With GLLB-SC, we obtain for Li2AsPS6 in Cm a calculated bandgap energy of 2.8 eV.
With DFT-PBEsol, we obtain for Ge2SSe in No. 31 a calculated bandgap energy of 0.9 eV. In the lab, Ge2SSe (alloy, Pnma) shows a band gap of 1.28 eV (optical absorption).
Calculations on Cr2MoN3 in No. 190 with DFT (r2SCAN) (remark: doubtful) yield a calculated bandgap energy of 0.0 eV.
With hybrid DFT (HSE06), we obtain for CsLuTi2O6 in No. 38 (at 1.5 GPa) a calculated bandgap energy of 3.9 eV.
Calculations on YLuAl2O6 in No. 164 (uniaxially strained by +3.6% along [0001]) with DFT-PBEsol yield a calculated bandgap energy of 3.5 eV.
Calculations on MgSnZn2O4 in C2/m with DFT-PBE yield a calculated bandgap energy of 1.1 eV.
Calculations on InGaSe2 in No. 160 (under biaxial strain of +1% in the (0001) plane) with HSE06@PBE yield a calculated bandgap energy of 0.7 eV.
With GFN1-xTB (tight binding), we obtain for Ti3ReSe8 in No. 187 (at 0.5 GPa) (remark: doubtful: it relaxed to a cell whose proportions differ from the given one's by over 8%) a calculated bandgap energy of 0.0 eV.